* Mg2Cu in Fddd: r²SCAN elastic stiffness C44 21.7 GPa, elastic stiffness C55 22.3 GPa, elastic stiffness C66 39.2 GPa
* CuHf₄Si₃ in Pmm2: r²SCAN Im ε_inter at ħω = 3 eV 15, Im ε_inter at ħω = 5 eV 10
* C₆H₄CuN₆O₄ in C2/m: r2SCAN+rVV10 number of electrons in occupied 3d states per Cu atom 9.3, occupied Cu 3d band centre relative to the VBM -2.25 eV, number of electrons in occupied 2p states per C atom 2.6, occupied C 2p band centre relative to the VBM -5.24 eV, number of electrons in occupied 2p states per O atom 4.4, occupied O 2p band centre relative to the VBM -3.58 eV
* AuRh₃La₂ in R3̄m: r²SCAN bulk elastic modulus 137 GPa
* Bi₂O₅P in C2/c: HSE computed energy band gap 2.39 eV
* Al₅CoV in P4/mmm: r²SCAN magnetization M 0.00 Bohr magnetons per atom
* AlGaCaS₄ in Cmcm: r²SCAN elastic stiffness C44 5.0 GPa, elastic stiffness C55 15.5 GPa, elastic stiffness C66 14.6 GPa
* ScLa₃O₆ in Cmc2₁: r²SCAN effective mass of holes in the c direction 2.1 m0, hole mass along the b-axis 4.9 m0, mh* (∥ a) 22 m0
* Bi4Po2O9Br2 in P4mm: HSE computed minimum direct energy gap 3.09 eV, computed band gap in the presence of spin-orbit coupling 2.53 eV, computed smallest same-k valence-to-conduction gap with SOC 2.88 eV
* V3Ni4Ga2 in P-3m1: r²SCAN minimum nickel–gallium bond distance d_min 2.43 Å, minimum vanadium–nickel bond distance d_min 2.46 Å
* CoSc₆As₂ in P6̄2m: r²SCAN Re(ε) at 633 nm 2.4, imaginary part of the dielectric function at 633 nm 16
* Eu5V3O7S6 in Pmmn: r²SCAN average volume per atom 15.7 Å^3/atom [experiment: volume = 15.28 Å³/atom (diffraction)]
* Zn3TeO6 in P21/c: r2SCAN shifted to the HSE06 gap photon energy at which the direct absorption coefficient reaches 1 μm⁻¹ 3.90 eV, computed absorption threshold measured from the band-gap energy 0.68 eV, photon energy at which the direct absorption coefficient reaches 10 μm⁻¹ 4.56 eV, direct optical absorption coefficient α at λ = 589 nm 0.00 per μm, maximum theoretical PV efficiency for a 0.5-micrometer-thick absorber (direct absorption only) 0.4 %
* HgGdFrS₃ in Cmcm: r2SCAN+rVV10 magnetization M 0.00 Bohr magnetons per atom
* WCaF₅ in P2₁/c: r2SCAN+U average Bader volume of Ca 11.9 Å3, average Bader volume of W 14.9 Å3, average Bader volume of F 16.1 Å3
* VRb₄Se₄ in P4₂/nmc: r2SCAN+rVV10 average volume per atom 35.6 Å^3/atom
* W₃ThCs₂O₁₂ in R3̄m: r²SCAN valence-band separation Ev1 − Ev2 0.16 eV
* BaAuGa2Ge in I4mm: r²SCAN reflectivity at 450 nm 53 %, reflectivity at 550 nm 56 %, reflectivity at 633 nm 57 %, reflectivity at 650 nm 56 %
* AgLa₂C in Cmcm: r²SCAN lightness (L*) 78, CIELAB a* -3, color parameter b* 8, C*ab 8
* Pd₄Mg₄Ba₃ in Immm: r²SCAN plasma frequency ωp 3.48 eV, √⟨v_F²⟩ 5.28 ×10⁵ m/s, ρ0λ product 23.0 ×10⁻¹⁶ Ω m², ωp,min 2.46 eV, Drude plasma energy (maximum over directions) 3.92 eV, figure of merit ρλ along the optimal transport axis 18.2 ×10⁻¹⁶ Ω m²
* Al₇CuBa₂ in P4̄m2: r²SCAN formation energy per atom -0.24 eV atom⁻¹
* Ce6Mg23Si in Fm-3m: r²SCAN number of electrons in occupied 5d states per Ce atom 2.8, normalized first moment of the occupied Ce 5d projected density of states about EF -1.23 eV, number of electrons in occupied 4f states per Ce atom 1.1, normalized first moment of the occupied Ce 4f projected density of states about EF -0.45 eV, number of electrons in occupied 3p states per Si atom 3.0, normalized first moment of the occupied Si 3p projected density of states about EF -1.49 eV
* Cu₂Ca₃O₄Cl₂ in I4/mmm: r2SCAN+U main component Vzz of the EFG tensor at Cu -5.79 ×10²¹ V/m², electric field gradient asymmetry η at the copper nucleus 0.00, absolute value of eQV_zz/h at the copper nucleus 30.8 MHz, highest NQR transition frequency for Cu 15.4 MHz, main component Vzz of the EFG tensor at O 9.91 ×10²¹ V/m², electric field gradient asymmetry η at the oxygen nucleus 0.31
* Al₂ScY in P4/mmm: r²SCAN Im ε_inter at ħω = 0.5 eV 6.7, Im ε_inter at ħω = 0.75 eV 14, Im ε_inter at ħω = 1 eV 19, Im ε_inter at ħω = 1.25 eV 30, Im ε_inter at ħω = 1.5 eV 33, Im ε_inter at ħω = 2 eV 30